First-principles data

PBE predicts that orthorhombic Al$_2$NiPt [Pmn2$_1$] (-4.5% uniaxial strain along [010], other dimensions held) has an electronic DOS in a window of about ±0.2 eV centered on the Fermi energy of 0.337 states/eV per atom, a strain energy per atom of 15.53 meV atom⁻¹ and a stress along the uniaxial loading direction (positive for tension) of -7.452 GPa. LDA gives monoclinic Ge$_9$Sn$_2$Si [Cm] a d$_{min}$(Sn–first shell) of 2.576 Å and a maximum first-shell Sn–neighbour separation r$_{max}$ of 2.595 Å. r2SCAN+rVV10 gives tetragonal WTiNa$_2$O$_6$ [P4/mmm] an electronic DOS in a window of about ±0.2 eV centered on the Fermi energy of 0.065 states/eV per atom. PBEsol gives orthorhombic NiPtGeSi [Pmn2$_1$] (+3% uniaxial strain along [010], other dimensions held) an electronic DOS in a window of about ±0.2 eV centered on the Fermi energy of 0.299 states/eV per atom, a strain energy per atom of 8.396 meV atom⁻¹ and a stress along the uniaxial loading direction (positive for tension) of 6.423 GPa. r2SCAN gives monoclinic Zn$_5$MgO$_6$ [Cm] a CBM effective mass of 0.22 m0. PBEsol predicts that hexagonal SnSiO$_4$ [P6$_3$mc] (remark: doubtful) has a ΔE$_f$ of -2.04 eV per atom. WC gives orthorhombic LiAuTa$_2$ [Pmmm] a volume of 16.3 Å3/atom. PBE gives orthorhombic NiCoLi$_2$O$_4$ [Imma] (started as Imma (form 1)) a calculated bandgap of 0.00 eV. WC gives O3-NaCoO2 [R-3m] (+3% uniaxial strain along [1-100]) a calculated E$_g$^dir of 0.937 eV. PBEsol gives MgCd4Te5 [I-4m2] a ρ of 5.423 g cm⁻³, an avg. NN distance r$_{NN}$ of 2.804 Å, an a of 4.591 Å, a lattice constant c of 32.31 Å and a mean bond length between the Te site and its 4 nearest neighbours of 2.807 Å. LDA gives monoclinic Zn$_2$Sn$_2$SSe$_3$ [Pm] (at 2 GPa) a volume of 22.8 Å3/atom. PBE gives monoclinic Ga$_3$AlIn$_4$N$_7$P [Pm] a volume of 14.6 Å3/atom. PET-OMat-S (machine-learned potential) predicts that trigonal Al$_6$NiCoRu [P$\bar{3}$m1] (+2% biaxial strain in the (0001) plane) has a volume of 16.0 Å3/atom. LDA+U gives a sheet of FeCl$_3$ (remark: doubtful) a hole effective mass (harmonic mean over directions) of 1.735 m0. PET-OMat-S (machine-learned potential) predicts that ZrAl3-type InPd$_3$ [I4/mmm] has a volume of 16.4 Å3/atom. PET-OMat-S (machine-learned potential) gives hexagonal NbHfC$_2$ [P$\bar{6}$m2] a c$_{11}$ of 405.4 GPa, a c$_{12}$ of 162.0 GPa, a c$_{13}$ of 104.4 GPa, a c$_{33}$ of 557.0 GPa and a c$_{44}$ of -13.72 GPa. PBE predicts that hexagonal AgCaAs [P6$_3$/mmc] has a volume of 23.1 Å3/atom. As measured, AgCaAs (P-62m) has a volume of 21.32 Å³/atom (diffraction). PBEsol predicts that a sheet of WMoTe4 (+1% biaxial strain in its plane) has a work function φ of 4.52 eV. PBE predicts that rhombohedral VTi$_4$CN$_4$ [R3m] has a calculated bandgap of 0.00 eV. r2SCAN gives trigonal SnGe$_3$ [P$\bar{3}$m1] a volume of 25.8 Å3/atom. Stillinger-Weber (force field) gives tetragonal Zn$_2$SSe [P$\bar{4}$m2] (+0.75% biaxial strain in the (110) plane) a volume of 21.6 Å3/atom. SCAN predicts that B2 CoFe [Pm$\bar{3}$m] has a magnetization M of 2.38 μ_B/atom. As measured, it has a saturation moment per atom of 2.42 μB (ordered alloy). PET-OMAD-S (machine-learned potential) gives rutile VO2 [P42/mnm] (+0.5% biaxial strain in the (001) plane) a strain energy per atom of 0.636 meV atom⁻¹ and an average in-plane normal stress (+ tensile, − compressive) of 2.117 GPa. PBEsol predicts that antiperovskite TlSc$_3$C has a volume of 18.3 Å3/atom.